Computed values

Crystal & Symmetry & System & Theory & Remark & Mean atomic volume [Å3/atom] & experimental value \\
\hline
MoPd4 & I4/m & +1% biaxial strain in the (001) plane & PBEsol & - & 14.6 & - \\
MgTi₂TaO₆ & R3 & -1.6% biaxial strain in the (0001) plane & PBEsol & - & 10.4 & - \\
Ni₂Cu₂InSn & P6̄m2 & - & PET-OMat-S (machine-learned potential) & - & 14.7 & - \\
Na₅InF₈ & R3̄m & started as R-3m & r2SCAN & - & 14.6 & - \\
C2N2 & Pbca & - & r2SCAN+D3(BJ) & - & 15.9 & - \\
Ag2TiS3 & Cc & - & r2SCAN & - & 22.6 & - \\
Y6Ga3O2 & I4/mmm & - & PBEsol & - & 21.7 & - \\
Cs₃SO₄Br & P4̄3m & - & r2SCAN & - & 30.8 & - \\
FeCo₂Al₃ & P4/mmm & - & LDA & doubtful & 11.0 & - \\
SrRuO₃ & P6₃mc & at 15 GPa & PBEsol & - & 11.5 & SrRuO3 (Pnma) at ambient pressure: volume 12.08 Å³/atom (diffraction) \\
LiCN & Cc & at 0.5 GPa & PET-OMAD-S (machine-learned potential) & - & 13.7 & LiCN (Pnma) at ambient pressure: volume 17.69 Å³/atom (diffraction) \\
Ir₈Ni & I4/mmm & - & GFN1-xTB (tight binding) & - & 15.2 & - \\
Cu₂ZnSiS₂Se₂ & Fmm2 & at 8 GPa & r2SCAN & - & 17.9 & - \\
Ti₅Ga₂ & C2/m & - & PET-OMat-S (machine-learned potential) & - & 16.4 & - \\
AuPF₆ & C2/c & - & SevenNet-0 (machine-learned potential) & doubtful: it relaxed to a cell whose proportions differ from the given one's by over 8% & 17.5 & - \\
ZrMoSi & Pnma & -2% biaxial strain in the (100) plane & r2SCAN & - & 16.5 & - \\
LiCu3 & Pm-3m & - & OFR2 & - & 11.4 & - \\
Ru₃Co₂Al₅ & R3̄m & at 3 GPa & LAK & - & 12.7 & - \\
RbCaVI₂Cl₄ & C2 & spins alternating (110) planes & PBEsol & - & 33.2 & - \\
Zr₂TiSnS₈ & P3̄m1 & - & rev-vdW-DF2 & - & 21.7 & - \\
Ni3Cu7 & C2/m & - & PET-OMat-S (machine-learned potential) & - & 11.4 & - \\
TiSn₃S₄Se₄ & Pm & +3% uniaxial strain along [010] & rev-vdW-DF2 & - & 24.3 & - \\
Zn2Ge & Fm-3m & - & PBEsol & - & 17.5 & - \\
LaPt2Al2 & P4/nmm & - & PBEsol & - & 19.1 & - \\